First-principles data

beta-diplutonium trioxide, +1.2% uniaxial strain along [11-20] / DFT (r2SCAN) / V/N 14.7 Å³ per atom; vs experimental value: unstrained Pu2O3 (P-3m1): volume 15.10 Å³/atom (diffraction)
I2Br (C2), +1% uniaxial strain along [100], other dimensions held / GLLB-SC (remark: doubtful) / direction-averaged hole mass mh (harmonic mean) 1.037 m₀
UV2 (Fd-3m) / DFT-PBEsol / θD from elastic constants 263.8 K
Al6NP4As (P3m1), at 8 GPa / M06-SX / computed E_gap 1.19 eV
C9H7P3 (P-1) / r²SCAN+D3(BJ) / direction-averaged hole mass mh (harmonic mean) 2.052 m₀
tetragonal PbTiO3 (P4mm), +2.25% shear strain between [110] and [001] / hybrid DFT (HSE06) / computed E_gap 3.21 eV
AlGa5N3As3 (P3m1) / BEEF-vdW / DOS within ~0.4 eV of EF 0.127 states/eV per atom
Al2Mg2Se3Te2 (P-3m1) / rev-vdW-DF2 (remark: without LO-TO splitting) / highest optical phonon frequency at Γ 450 cm^-1
CuAuO2 (R-3m), on the lattice of YCuO2 / hybrid DFT (HSE06) / computed E_gap 0.00 eV
C2N4O4Te3 (C2/c), at 6 GPa / HSE06+D3 / computed E_gap 0.47 eV
BTe3O3F15 (P63/m), +1.5% biaxial strain in the (0001) plane / PET-OMAD-S+D3(BJ) (machine-learned potential) / V/N 15.7 Å³ per atom; vs experimental value: unstrained BTe3O3F15 (P63/m): volume 15.40 Å³/atom (diffraction)
germanium(IV) selenide (I-42d), at 6 GPa / hybrid DFT (HSE06) / a 5.273 Å / c-axis length 9.974 Å / mass density 5.521 g/cc / average nearest-neighbor distance 2.338 Å / d_min(Se–first shell) 2.338 Å / longest Se–X distance (X = first-shell neighbor) 2.338 Å; vs experimental value: GeSe2 (I-42d) at ambient pressure: a = 5.731, c = 9.691 Å (powder X-ray diffraction); GeSe2 (layered, α-GeS2 type, P21/c) at ambient pressure: density 4.39 g/cm³
Cd3Mg2S3Se2 (Imm2) / DFT-PBEsol / V/N 25.2 Å³ per atom
W2Sr2N5 (C2/m) / vdW-DF-cx (remark: doubtful: it includes the strain energy of another functional's geometry) / E_form -1.13 eV atom⁻¹
C12H12CrO6 (R3), at 0.5 GPa / RS-DDH / computed E_gap 5.82 eV
Cu3NbV2 (P4/mmm) / DFT-PBEsol / bulk modulus K 185 GPa
CaRbSbBr6 (P312) / DFT (r2SCAN) (remark: doubtful) / direction-averaged hole mass mh (harmonic mean) 8.607 m₀
Pt2Nb3 (I4/mmm) / DFT-PBEsol / V/N 16.7 Å³ per atom
SnHf2S2Se4 (P3m1), at 3 GPa / r²SCAN+D3(BJ) / direction-averaged hole mass mh (harmonic mean) 0.291 m₀
strontium titanium oxide (P4mm), on the lattice of BaTiO3 / rev-vdW-DF2 / computed E_gap 1.75 eV; vs experimental value: unstrained SrTiO3 (Pm-3m): band gap 3.1 eV (powder, diffuse reflectance)
ZnCdMg2O4 (P3m1) / r²SCAN+D4 / V/N 12.8 Å³ per atom
Mg2SiS4 (P-3m1), -1% uniaxial strain along [11-20] / SCAN+rVV10 / direction-averaged hole mass mh (harmonic mean) 1.698 m₀
ordered NiZr0.5Ti0.5 (C2/m), at 2.5 GPa / DFT (LDA) / DOS within ~0.2 eV of EF 0.658 states/eV per atom
Fe2LaGe (P63/mmc) / PET-OMat-S (machine-learned potential) / Voigt–Reuss–Hill shear modulus 33.84 GPa / polycrystalline Young's modulus (Hill) 90.28 GPa / stiffness matrix element C11 185.8 GPa / stiffness matrix element C12 84.71 GPa / stiffness matrix element C13 44.32 GPa / stiffness matrix element C33 126.0 GPa
CuK4Br5 (R3m) / PET-MAD-S 1.6 (machine-learned potential) (remark: without LO-TO splitting) / highest optical phonon frequency at Γ 204 cm^-1
Mn3AsCl2Br (Pm), on the lattice of Cd3AsCl2Br / hybrid DFT (HSE06) / computed E_gap 1.44 eV
ZnAu5 (P-62m), -1.5% uniaxial strain along [0001], other dimensions held / TM / DOS within ~0.2 eV of EF 0.276 states/eV per atom
ordered Ga0.5Al0.5P (P3m1), +1% biaxial strain in the (0001) plane / DFT (LDA) (remark: doubtful) / electron effective mass 0.15 m₀
GaPtTiLi (F-43m) / TPSS / median of the optical transition energies 2.401 eV
ScTi2NiO6 (R3) / SevenNet-0 (machine-learned potential) / Voigt–Reuss–Hill shear modulus 57.11 GPa / polycrystalline Young's modulus (Hill) 153.3 GPa / stiffness matrix element C11 253.5 GPa / stiffness matrix element C12 138.6 GPa / stiffness matrix element C13 118.9 GPa / stiffness matrix element C33 208.0 GPa
SnMn4C2As (P-6m2), on the lattice of Mn4GeC2As / hybrid DFT (HSE06) / net magnetic moment μ 1.71 μ_B/atom
ZrCa5BaO8 (Immm) / DFT-PBEsol / V/N 15.3 Å³ per atom